Simulation summary

crystal	space group	system	method	remark	result	lab value
Hf₂Pt₂S₃Se₅	P3m1, No. 156	+2% uniaxial strain parallel to [1-100]	r2SCAN+D3(BJ)	-	calculated bandgap 0.4 eV	-
In₅AlGa₂PAs₇	Pm, No. 6	-	r2SCAN	-	calculated lowest direct band-gap energy E_dir 0.456 eV	-
Pb2VMo2Se10	P-3m1	-	PET-OMat-S (machine-learned potential)	doubtful: it includes the strain energy of another functional's geometry	formation enthalpy -0.2 eV per atom	-
Nb₄PbC₂	R-3m, No. 166	-	r2SCAN+rVV10	-	formation enthalpy -0.4 eV per atom	-
ScInS2	P63/mmc	+1% biaxial strain in the (10-10) plane, other dimensions held	MGGAC	-	calculated lowest direct band-gap energy E_dir 1.830 eV	-
C₆H₈As₂O₄S	P2₁/m, No. 11	-	HSE06+D3	-	atomic volume 14 A^3/atom	-
TiO₂(H)	-	-	r2SCAN	-	atomic volume 13 A^3/atom	TiO2 (P42/mnm): volume 10.38 Å³/atom (diffraction)
SnWS2Se2	C2/m	-	HSE06	-	D(E) averaged from about 0.2 eV below to about 0.2 eV above E_F 0.294 states/eV per atom	-
alpha-CdP₂	-	3 GPa	r2SCAN	-	hole eff. mass (directional harmonic avg.) 0.545 m0	-
HfMoW₂Si₄	Pmmm, No. 47	-	PET-OMat-S (machine-learned potential)	-	atomic volume 15 A^3/atom	-
BeK₂F₄	I-42m, No. 121	-	PBEsol	-	formation enthalpy -2.9 eV per atom	-
CaCuFeGe₂	I-4m2, No. 119	biaxially strained by +1.2% in the (001) plane	SevenNet-l3i5 (machine-learned potential)	not the ground state	strain energy 1.501 meV atom⁻¹; mean biaxial stress (tension positive) 1.130 GPa	-
SiTe₂	I4/mcm, No. 140	-	PBEsol	-	density ρ 6.287 g/cm³; average nearest-neighbor distance 2.948 Å; lattice parameter a 6.480 Å; lattice parameter c 7.129 Å; average Si-site bond length (8 nearest neighbors) 3.020 Å	SiTe2 (CdI2 type, P-3m1): density 4.39 g/cm³ (pycnometry)
β-Ta₂N	-	biaxially strained by -0.75% in the (0001) plane	HSE06	-	calculated bandgap 0.0 eV	unstrained Ta2N (hexagonal, P63/mmc): band gap 0 eV (metallic, no gap)
C2I4O2Pt2	C2/c	-2.25% biaxial strain in the (001) plane	optB88-vdW	doubtful	hole eff. mass (directional harmonic avg.) 2.337 m0	-
K₄Au₄SnPb	C2, No. 5	-	PBEsol	-	D(E) averaged from about 0.2 eV below to about 0.2 eV above E_F 0.289 states/eV per atom	-